With HSE06 hybrid DFT, we obtain for the (11-20) surface of KCaCO3F (space group P-6m2) (10.3 Å film) a calculated band-gap energy of 5.54 eV.

In experiments on Si0.8Ge0.2 (alloy, amorphous), the optical gap is 1.62 eV (film, hydrogenated (a-Si1-xGex:H), glow discharge). Calculations on the (1 0 0) surface plane of GeSi4 (space group C2/m, #12) (11.3 Å thick hydrogen-passivated film) with DFT (PBEsol) yield a calculated band-gap energy of 1.06 eV.

Calculations on SnSiGe2 (space group Pmm2, #25) with DFT-LDA yield a calculated band-gap energy of 0.00 eV.

Experimentally, Au (Fm-3m) has a band gap of 0 eV (a metal, no gap). Calculations on Au (space group Im-3m, #229) with WC yield a calculated band-gap energy of 0.00 eV.

Calculations on a (100) film of Al3P2As (about 8 Å thick ({110} on the underlying cubic axes), with Sb for the outermost As) with HSE06 hybrid DFT yield a calculated band-gap energy of 1.92 eV.

Experimentally, BaGe3 (P63/mmc) has a band gap of 0 eV (P63/mmc, a metal, no gap). Calculations on BaGe3 (space group P63/mmc) with r2SCAN meta-GGA yield a calculated band-gap energy of 0.00 eV.

With DFT-LDA, we obtain for Nb3As3I2Br (space group Cm, #8) a calculated band-gap energy of 0.00 eV.

Calculations on Li8SeS3O16 (space group P1, #1) with DFT (PBEsol) yield a calculated band-gap energy of 4.69 eV.

Calculations on the (0 1 0) surface plane of Sc2GeHfO7 (space group Cm, #8) (13.2 Å thin film) with DFT (PBEsol) yield a calculated band-gap energy of 3.93 eV.

With DFT-LDA, we obtain for La12AlGaAs2 (space group I4/mmm) a calculated band-gap energy of 0.00 eV.

Calculations on ZrTiS2 (space group P4mm) with DFT-LDA yield a calculated band-gap energy of 0.00 eV.

With HSEsol, we obtain for Ge3SnSi2N8 (space group Pm, #6) a calculated band-gap energy of 3.62 eV.